Task: estimate the PBEsol result for trigonal ordered Sn$_{0.25}$Ge$_{0.625}$Si$_{0.125}$ [P3m1] (under uniaxial strain of -1.5% in the [0001] direction) (remark: without LO-TO splitting).
Answer: top zone-centre optical mode 375 1/cm

Task: estimate the r2SCAN result for InAl6P6As [R3m] (remark: without LO-TO splitting).
Answer: top zone-centre optical mode 483 1/cm

Q: What does r2SCAN give for tetragonal Ge$_{4}$Ta$_{3}$TiZr$_{4}$ [I$\bar{4}$2m] (remark: without LO-TO splitting)?
A: The top zone-centre optical mode is 306 1/cm.

Q: What does PET-OMAD-S+D3(BJ) (machine-learned potential) give for monoclinic AgCuGa$_{2}$S$_{2}$Te$_{2}$ [C2] (remark: without LO-TO splitting)?
A: The top zone-centre optical mode is 325 1/cm.

Task: estimate the r2SCAN result for CsZnBiBr6 [P312] (remark: without LO-TO splitting).
Answer: top zone-centre optical mode 171 1/cm

Task: estimate the r2SCAN result for tetragonal AlSeZr [P4/nmm] (remark: without LO-TO splitting).
Answer: top zone-centre optical mode 382 1/cm

Q: What does HSE06+D3(BJ) give for monoclinic MoS$_{4}$Zr [Pm] (ε$_{biax}$ = +3% in the (001) plane) (remark: without LO-TO splitting)?
A: The top zone-centre optical mode is 408 1/cm.

Q: What does PET-OMat-S (machine-learned potential) give for Sm2ZnAl [P4/mmm] (on the lattice of Sm2ZnIn) (remark: without LO-TO splitting)?
A: The top zone-centre optical mode is 197 1/cm.

Task: estimate the r2SCAN result for orthorhombic AlAsO$_{4}$ (aluminum orthoarsenate) [Cmcm] (remark: without LO-TO splitting).
Answer: top zone-centre optical mode 951 1/cm

Q: What does PET-OMAD-S (machine-learned potential) give for monoclinic O$_{4}$ScY [Cm] (9 GPa) (remark: without LO-TO splitting)?
A: The top zone-centre optical mode is 929 1/cm.

Q: What does PET-OMat-S (machine-learned potential) give for ScTaAl4 [F-43m] (remark: without LO-TO splitting)?
A: The top zone-centre optical mode is 518 1/cm.

Q: What does r2SCAN give for zinc-blende MgSe [F-43m] (at 1.5 GPa) (remark: without LO-TO splitting)?
A: The top zone-centre optical mode is 286 1/cm.

Task: estimate the PBEsol result for ScRh2In [Fm-3m] (remark: without LO-TO splitting).
Answer: top zone-centre optical mode 234 1/cm

Task: estimate the PET-OMAD-S (machine-learned potential) result for hexagonal AlAu [P$\bar{6}$m2] (remark: without LO-TO splitting).
Answer: top zone-centre optical mode 245 1/cm

Q: What does PBEsol give for orthorhombic O$_{3}$Sr [Aea2] (10 GPa) (remark: without LO-TO splitting)?
A: The top zone-centre optical mode is 943 1/cm.

Task: estimate the MACE-MPA-0 (machine-learned potential) result for tetragonal RuW$_{4}$ [I4/mmm] (remark: without LO-TO splitting).
Answer: top zone-centre optical mode 155 1/cm

Q: What does PET-MAD-S 1.6 (machine-learned potential) give for monoclinic CaMo$_{2}$O$_{5}$ [P2$_{1}$/m] (remark: without LO-TO splitting)?
A: The top zone-centre optical mode is 809 1/cm.

Task: estimate the LDA result for CdAs2 [I4122] (+0.8% uniaxial strain along [001]) (remark: without LO-TO splitting).
Answer: top zone-centre optical mode 257 1/cm

Q: What does PET-OMAD-S (machine-learned potential) give for monoclinic CN$_{2}$VW$_{2}$ [C2] (remark: without LO-TO splitting)?
A: The top zone-centre optical mode is 726 1/cm.

Task: estimate the PBEsol result for monoclinic AlGaTe$_{3}$ [Cc] (ε$_{biax}$ = -2% in the (100) plane) (remark: without LO-TO splitting).
Answer: top zone-centre optical mode 337 1/cm

Q: What does HSE06 give for orthorhombic Ag$_{3}$Al [Imm2] (remark: without LO-TO splitting)?
A: The top zone-centre optical mode is 233 1/cm.

Task: estimate the r2SCAN result for tetragonal CdS (cadmium monosulfide) [P4$_{2}$/mnm] (under uniaxial strain of -1.2% in the [110] direction) (remark: without LO-TO splitting).
Answer: top zone-centre optical mode 314 1/cm
In experiments on CdS (F-43m), the highest zone-centre phonon is 246 cm⁻¹ (film, 4.1 nm, 100 K, in situ resonant Raman).

Task: estimate the BEEF-vdW result for LiHfIrGe [F-43m] (remark: without LO-TO splitting).
Answer: top zone-centre optical mode 433 1/cm

Task: estimate the r2SCAN result for CaAuZn2Si [I4mm] (remark: without LO-TO splitting).
Answer: top zone-centre optical mode 336 1/cm